Computed values

TeO2 (#14) by GGA-PBEsol -> electronic permittivity 5.52, lowest optical vibration at Γ 50 cm⁻¹, highest vibration at Γ, with the longitudinal shift 733 cm⁻¹, total width of the hyperbolic ranges 456 cm⁻¹; vs experimental value: TeO2 (alpha, tetragonal paratellurite, P41212): electronic permittivity 5.38 (single crystal, along c, 300 K, FT-IR reflectance)
Th3O4Br4 (C2/m) by r²SCAN -> electronic permittivity 3.65, lowest optical vibration at Γ 34 cm⁻¹, highest vibration at Γ, with the longitudinal shift 638 cm⁻¹, mean frequency of the polar vibrations 89 cm⁻¹
AgNH3Br (#11) by r²SCAN -> electronic permittivity 3.55
Cd4Te6O13Cl6 (P-1) by r²SCAN -> electronic permittivity 4.23
BiAuO2 (C2/m) by r²SCAN -> electronic permittivity 6.90, lowest optical vibration at Γ -29 cm⁻¹, highest vibration at Γ, with the longitudinal shift 649 cm⁻¹
RbSrVO4 (rubidium strontium vanadium oxide) (#63) by r²SCAN -> electronic permittivity 3.07, lowest optical vibration at Γ 49 cm⁻¹, highest vibration at Γ, with the longitudinal shift 935 cm⁻¹
NaAgSc2S4 (R-3m) by r²SCAN -> electronic permittivity 6.50, lowest optical vibration 35 cm⁻¹, highest vibration at Γ, with the longitudinal shift 374 cm⁻¹, frequency of Ag in step with its own copies 54 cm⁻¹
Cu3P (copper phosphide) (#221) by r²SCAN -> electronic permittivity 8.90, lowest optical vibration at Γ -108 cm⁻¹, highest vibration at Γ, with the longitudinal shift 440 cm⁻¹
CaCl2 (calcium chloride) (#205) by r²SCAN -> electronic permittivity 2.86, lowest optical vibration at Γ 17 cm⁻¹, highest vibration at Γ, with the longitudinal shift 310 cm⁻¹, width of negative permittivity between 30 and 330 cm⁻¹ 113 cm⁻¹
TlRbP2Se6 (#44) by r²SCAN -> electronic permittivity 6.44
NaLaO3H2 (#2) by HSE -> electronic permittivity 2.98, lowest optical vibration at Γ -44 cm⁻¹, highest vibration at Γ, with the longitudinal shift 3784 cm⁻¹
LiSrAs (P63/mmc) by r²SCAN -> electronic permittivity 7.52
PbO (lead oxide) (#129) by r²SCAN -> electronic permittivity 6.03
La2AsO4N3 (#12) by r²SCAN -> electronic permittivity 3.53
arsenopyrite-type FeAsSe by r²SCAN -> electronic permittivity 19.76, lowest optical vibration 124 cm⁻¹, highest vibration at Γ, with the longitudinal shift 373 cm⁻¹, largest principal refractive index 4.54, mean Born charge of Fe -4.83 e
Tl2Pb5F12 (thallium lead fluoride) (#139) by r²SCAN -> electronic permittivity 3.46
zircon-type VHoO4 by r²SCAN -> electronic permittivity 4.00, lowest optical vibration 93 cm⁻¹, highest vibration at Γ, with the longitudinal shift 972 cm⁻¹, largest principal refractive index 2.12, largest principal Born charge of V 4.72 e
Rb2WO4 (rubidium tungsten oxide) (#70) by r²SCAN -> electronic permittivity 2.42, lowest optical vibration at Γ 24 cm⁻¹, highest vibration at Γ, with the longitudinal shift 937 cm⁻¹
NaY2AgSe4 (sodium yttrium silver selenide) (#10) by r²SCAN -> electronic permittivity 6.57
LiTcO4 (lithium technetium oxide) (#227) by GGA-PBEsol -> electronic permittivity 3.00, lowest optical vibration at Γ 87 cm⁻¹, highest vibration at Γ, with the longitudinal shift 979 cm⁻¹, width of negative permittivity between 770 and 1250 cm⁻¹ 57 cm⁻¹
TlC2O2 (#12) by r²SCAN -> electronic permittivity 4.61
LiAs (lithium arsenide) (#14) by r²SCAN -> electronic permittivity 11.63, lowest optical vibration at Γ 43 cm⁻¹, highest vibration at Γ, with the longitudinal shift 380 cm⁻¹
InVO4 (indium vanadium oxide) (#141) by GGA-PBEsol -> electronic permittivity 4.88, lowest optical vibration at Γ 31 cm⁻¹, highest vibration at Γ, with the longitudinal shift 933 cm⁻¹, width of negative permittivity between 770 and 1250 cm⁻¹ 145 cm⁻¹
KCN (Imm2) by r²SCAN -> electronic permittivity 2.02, lowest optical vibration at Γ 120 cm⁻¹, highest vibration at Γ, with the longitudinal shift 2146 cm⁻¹, mean frequency of the polar vibrations 147 cm⁻¹